K4BeP2 in Fdd2 by r2SCAN => volume 31.3 Å3/atom [observed: K4BeP2 (R-3m): volume 32.36 Å³/atom (diffraction)]
orthorhombic Cd$_2$BiBr in #33 by r2SCAN+rVV10 => formation energy per atom -0.26 eV atom⁻¹
monoclinic CdAlGeAs$_3$ in #9 by r2SCAN+rVV10 => formation energy per atom -0.27 eV atom⁻¹
triclinic NiRuTe$_4$ in #2 by r2SCAN => formation energy per atom -0.22 eV atom⁻¹
rhombohedral NiHfS$_3$ in #166 by r2SCAN+rVV10 => volume 19.8 Å3/atom
monoclinic Re$_2$RuZn$_2$P$_3$ in #10 by r2SCAN+rVV10 => magnetization M 0.00 μB per atom
ScCoPd2 in P4/mmm by PBEsol => magnetization M 0.39 μB per atom
tetragonal AlOsO$_4$ in #109 by r2SCAN => K$_0$ 250 GPa
orthorhombic Sr$_2$IrO$_3$ in #71 by r2SCAN => crystallographic density D$_x$ 7.59 g/cm^3, decomposition energy ΔE$_d$ (compound minus competing phases) 97 meV atom⁻¹, cohesive energy (E$_{coh}$) 5.40 eV atom⁻¹, Fermi-level density of states 0.25 per eV per atom
tetragonal HfGe$_4$Bi$_5$ in #123 by r2SCAN+rVV10 => computed band-gap energy 0.00 eV
monoclinic Ca$_3$Fe$_2$Pd$_2$As$_4$ in #12, double counting: fixed, bands: r2scan, kelvin: 600 by r2SCAN+DMFT at 600 K with a fixed double counting => magnetic-ion contribution to the states at the poorer edge of the DMFT gap (0 if there is no gap or a wide band sets it) 0.00 %
hexagonal LaPd$_5$(11$\bar{2}$0) surface in #191 by r2SCAN => γ$_{surf}$ 1.41 J/m²
tetragonal PtIn$_2$Se$_5$ in #119 by r2SCAN => crystallographic density D$_x$ 6.52 g/cm^3, decomposition energy ΔE$_d$ (compound minus competing phases) 24 meV atom⁻¹, cohesive energy (E$_{coh}$) 3.47 eV atom⁻¹
cubic PtSnSb in #198, no spin by r2SCAN+rVV10 => volume 22.9 Å3/atom
orthorhombic SrMnO$_2$ in #36 by r2SCAN => magnetization M 0.00 μB per atom
trigonal Ge$_5$C$_2$F$_2$ in #164 by r2SCAN+rVV10 => formation energy per atom -0.26 eV atom⁻¹
NiAu4S3 in C2/c by r2SCAN => formation energy per atom -0.17 eV atom⁻¹
Ag2TiNbS4 in P21/c by r2SCAN+rVV10 => formation energy per atom -1.03 eV atom⁻¹
tetragonal Ba$_2$NiO$_4$ in #139 by r2SCAN => shear modulus 48 GPa, E 123 GPa
orthorhombic MnGeO$_4$ in #51 by HSE06 => computed band-gap energy 1.90 eV
trigonal RhGe$_4$ in #152 by linear response in r2SCAN => r2SCAN electron-phonon coupling strength 0.59
trigonal CoGa$_2$VTe$_6$ in #156 by r2SCAN+rVV10 => crystallographic density D$_x$ 6.35 g/cm^3, decomposition energy ΔE$_d$ (compound minus competing phases) 78 meV atom⁻¹, cohesive energy (E$_{coh}$) 3.41 eV atom⁻¹, Fermi-level density of states 0.35 per eV per atom
monoclinic Sr$_3$Nb$_2$CS$_4$ in #13 by r2SCAN => volume 22.8 Å3/atom
CaFe2(CO3)4 in R-3 by r2SCAN+U => magnetization M 0.00 μB per atom